Simulation summary

At the r2SCAN+U level, Mo7Si16PO47N (P1) shows a calculated energy gap of 1.36 eV.
According to DFT-r2SCAN, AlCuLiBS4 (Pc) has a calculated energy gap of 2.76 eV.
According to DFT-r2SCAN, Ba5In2NbO10 (P4/mmm) has a calculated energy gap of 0.00 eV.
According to r2SCAN+U, Be4CuO5 (P4_2/mmc) has a calculated energy gap of 1.89 eV.
According to r2SCAN+U, hausmannite (Mn3O4) has a calculated energy gap of 1.44 eV.
At the DFT-HSE06 level, InAuMg2S4 (Pmn2_1) shows a calculated energy gap of 2.22 eV.
According to DFT-r2SCAN, Hg2CaSrO4 (R-3m) has a calculated energy gap of 2.84 eV.
According to DFT-HSE06, RhAs2 (P2_1/c) has a calculated energy gap of 0.73 eV. Experimentally, it has an optical gap of 1.15 eV (powder, 298 K, diffuse reflectance).
At the HSEsol level, Ca4Bi9CdSbO30 (P3) shows a calculated energy gap of 2.69 eV.
According to evGW0, Be2GeSiN4 (I-42m) has a calculated energy gap of 5.37 eV.
According to HSE06+D3, SnCdLiNaS4 (Pc) has a calculated energy gap of 3.05 eV.
According to G0W0 with spin-orbit coupling, BiO2 (P2_1) has a calculated energy gap of 1.87 eV. In experiments on BiO2 (C2/c), the optical gap is 2.0 eV (at an unstated temperature).
According to DFT-HSE06, GaTe (R3m) has a calculated energy gap of 1.28 eV. Experimentally, GaTe (layered, C2/m) has a band gap of 1.8 eV (0 K).
At the DFT-HSE06 level, Sc2CS (R-3m) shows a calculated energy gap of 0.22 eV.
According to DFT-HSE06, Li3GaGeSe5 (Cc) has a calculated energy gap of 2.68 eV.
At the HSE06 with spin-orbit coupling level, Nb8GaLi7O16 (P-3m1) shows a calculated energy gap of 1.88 eV.
At the DFT-HSE06 level, Ir2Ba3O9 (P-3m1) shows a calculated energy gap of 1.98 eV.
At the r2SCAN+rVV10 level, LiReO2F4 (P-421m) shows a calculated energy gap of 3.77 eV.
At the r2SCANh level, W8Sb16O47Se (P1) shows a calculated energy gap of 1.90 eV.
According to DFT-PBEsol, InCuIr2Hf3Sb2 (Imm2) has a calculated energy gap of 0.70 eV.
According to DFT-r2SCAN, IrCo7Li8C32O32 (P-43m) has a calculated energy gap of 3.97 eV.
At the DFT-HSE06 level, Ba2MgO3 (Immm) shows a calculated energy gap of 2.84 eV.
At the r2SCANh level, GaAuCd6Mg24S32 (P-43m) shows a calculated energy gap of 2.49 eV.
At the DFT-HSE06 level, Co4B6O13 (I-43m) shows a calculated energy gap of 4.64 eV.